Simulation summary

With PBEsol, we obtain for the (110) surface of MnFePtNi in P4mm (7.6 Å film) an average nearest-neighbour interatomic distance of 2.465 angstrom, a film thickness (nucleus to nucleus) of 6.165 angstrom and a shortest interatomic distance of 2.368 angstrom. Calculations on a neutral indium monovacancy (site 1 of 6) in In6AsSb5 in P3m1 (36-atom supercell) with r²SCAN yield a mean radial displacement of the defect's first coordination shell (positive outward) of -0.369 angstrom and a maximum host-atom displacement of 0.431 angstrom. Calculations on the (10-10) surface of Os in P63/mmc (14.2 Å film) with r²SCAN yield a work function of 5.14 eV. Experimentally, it has a work function of 5.34 eV (single crystal, (10-10) face). With LDA, we obtain for otavite (CdCO3) in R-3c a calculated widest gap in the density of states around EF of 2.669 eV and a calculated E_LUMO − E_HOMO of 2.669 eV. Calculations on the (001) B1 yttrium antimonide surface (12.2 Å thick layer) with PBEsol yield a work function of 4.16 eV. With PBE+D3, we obtain for the (100) Te2Se surface in C2 (14.4 Å thick layer) an electron affinity (EA) of 4.11 eV. Calculations on Ti4TaNbRu6 in Amm2 with PET-OMAD-S (machine-learned potential) yield a bulk modulus K of 221 GPa. Calculations on the (010) surface of FeB-type LaSi in Pnma (7.9 Å film) with PBEsol yield a density of electronic states g(E) within roughly 0.2 eV on either side of the Fermi level of 0.780 states/eV per atom. With PBEsol, we obtain for ZrN in P63/mmc a density of electronic states g(E) within roughly 0.2 eV on either side of the Fermi level of 0.368 states/eV per atom. Calculations on AlIn3BP5 in Cm with r²SCAN yield a hole effective mass mh* harmonically averaged over directions of 0.235 m_e. With optB88-vdW, we obtain for a 2D sheet of SnPtS2Se2 in Pm (1 ML) (remark: doubtful) an electron affinity (EA) of 4.80 eV. Calculations on a neutral iridium monovacancy (4-fold site) in ThIr2Si2 in P4/nmm (relative to the pure elements, supercell of 30 atoms) with PBEsol yield an E_f of 2.78 eV. With r2SCAN+D3(BJ), we obtain for a substitutional antimony impurity at the tellurium site (next to 2 Hf and 1 Ta) in HfTaTe4 in P2/m (substituted fraction x = 1/16) a substitution energy E_sub of 1.10 eV. With PBE, we obtain for a 2D sheet of Mo4Te7Se (remark: doubtful) an ionization potential (IP) of 4.98 eV. Calculations on Fe4Co in I4/m with r²SCAN yield a calculated electronic band gap of 0.00 eV. With PBEsol, we obtain for a slab model of the (100) surface of Pt2GeSi (~7 Å thick, indexed on the ordered crystal's axes) a density of electronic states g(E) within roughly 0.2 eV on either side of the Fermi level of 0.410 states/eV per atom. With LDA, we obtain for RuNiCu2Al4 in Cmmm (remark: doubtful: it includes the strain energy of another functional's geometry) an E_form of -0.46 eV per atom. With PET-OMat-S (machine-learned potential), we obtain for Li4SeS3 in P3m1 a maximum zone-centre phonon frequency ω_max of the modelled cell of 427.3 cm⁻¹ and a ΔH_mix relative to LiS (P63/mmc) and LiSe (P63/mmc) of 8.673 meV atom⁻¹. With optB88-vdW, we obtain for the (100) Ti2Si3Ge surface in C2 (8.5 Å thick layer) a density of electronic states g(E) within roughly 0.2 eV on either side of the Fermi level of 0.490 states/eV per atom. With PBEsol, we obtain for RuCoNiPdSi8 in R3m a density of electronic states g(E) within roughly 0.4 eV on either side of the Fermi level of 0.294 states/eV per atom. With PBEsol, we obtain for the (100) surface of LaCo2B2 in I4/mmm (7.1 Å film) a work function of 3.91 eV. With rSCAN, we obtain for alpha-PbO2-type SnO2 in Pbcn a calculated minimum direct band gap of 2.081 eV. In the lab, SnO2 (Pbcn) shows a band gap of 3.74 eV (film, optical transmission). Calculations on a neutral tin monovacancy in Pt6GaSn in P4/mmm (32-atom supercell) with PBEsol yield a density of electronic states g(E) within roughly 0.4 eV on either side of the Fermi level of 0.624 states/eV per atom. With PBEsol, we obtain for a neutral lanthanum-on-strontium antisite in Sr2LaRuO6 in R-3 (relative to the pure elements, supercell of 30 atoms) (remark: not the ground state) an E_f of -1.71 eV. Calculations on a slab model of the (100) surface of Ti2WSi6 (~8 Å slab cut parallel to {001} of the tetragonal parent structure, with Ge occupying the outermost Si sites) with PBE yield a calculated electronic band gap of 0.00 eV. With LDA, we obtain for a neutral vanadium monovacancy in VSnO4 in Cmmm (24-atom supercell) a spin polarization near EF of -57.71 %, a net spin magnetisation per cell of 1 μB and a largest on-site spin moment of 0.451 μB. With PBEsol, we obtain for the (11-20) NaSbTe2 surface in R-3m (6.5 Å thick layer) a surface formation energy of 0.49 J/m^2. Calculations on YNbO4 in P2/c with PBE yield a calculated widest gap in the density of states around EF of 3.437 eV and a calculated E_LUMO − E_HOMO of 3.437 eV. In experiments on YNbO4 (C2/c), the band gap is 4.4 eV (transmittance). Calculations on a sheet of Sc3Sb2AsSe3Te6 with WC yield an E_form of -0.73 eV per atom. Calculations on NbTe4 (niobium tetratelluride) in P4/mcc with PBEsol yield an E_form of -0.35 eV per atom. With PBE, we obtain for the (11-20) surface of AuCu in P-6m2 (4.3 Å film) a surface formation energy of 1.00 J/m^2. Calculations on a substitutional sulfur impurity at the nitrogen site (site 2 of 4) in alpha-silicon nitride (substituted fraction x = 1/16) with LDA yield a lattice parameter along the a axis of 7.905 angstrom, a lattice constant c of 5.570 angstrom, an average of the 3 shortest interatomic distances from the doping site of 2.079 angstrom and a relative change in volume per atom of 4.210 %.